| compound | space group | case | method | remark | result | measured |
|---|---|---|---|---|---|---|
| (10-11)-oriented trigonal Te surface | - | 11.6 Å slab | revPBE | doubtful: it includes the strain energy of another functional's geometry | surface energy 0.12 J/m² | - |
| 2H-GaS | - | sheet, 2 ML | revPBE+D3(BJ) | - | electron effective mass 0.54 electron masses | - |
| Cs2BrI | P4/mmm | (110) surface, 15.5 Å film | GGA-PBEsol | - | electron affinity 1.39 eV | - |
| ZrHfN2 | P-6m2 | neutral N vacancy, 36 atoms/cell | GGA-PBEsol | - | density of states within about 0.4 eV of the Fermi level 0.278 states/eV per atom | - |
| SnGe2Si3N8 | C2 | neutral Si vacancy (site 2 of 2), 28-atom cell | PW91 | - | net spin moment of the cell 4 μB; largest spin moment on one atom 0.289 μB | - |
| MgZnSSe | P3m1 | neutral Mg vacancy (next to 1 S and 3 Se), 48-atom cell | AM05 | doubtful: the moment doesn't fit the electron count, so bands are partly filled on this k-mesh | net spin moment of the cell 0.918 μB; largest spin moment on one atom 0.204 μB | - |
| (110)-oriented D03 NiFe3 surface | - | 4.0 Å slab | GGA-PBEsol | - | magnetic moment 2.26 μB per atom | - |
| In2AlGaO6 | Cm | - | PBE0@PBE | - | calculated band gap 4.55 eV | - |
| Ge2STe | Cm | I substitutional on S, (100) biaxial strain ε = -2% ({0001} in hexagonal indices), 25% I substitution | LAK | - | calculated widest gap near the Fermi level 0.473 eV; calculated gap between filled and empty levels 0.000 eV | - |
| SnSi3Ge4 | Cm | neutral Ge vacancy (site 8 of 8), 48 atoms/cell | WC | - | calculated gap between filled and empty levels 0.000 eV | - |
| (110)-oriented chalcopyrite InCuSe2 surface | I-42d | 4.2 Å slab | GGA-PBE | - | ionization energy 5.26 eV | InCuSe2 (I-42d): ionisation energy = 5.65 eV (single crystal, (011) face, photoelectron spectroscopy) |
| beta-NaS | P63/mmc | neutral S interstitial, under +1% of biaxial strain in the (0001) plane, 32-atom cell, Na-rich | GGA-PBE | doubtful: it includes the strain energy of another functional's geometry | formation energy 2.56 eV | - |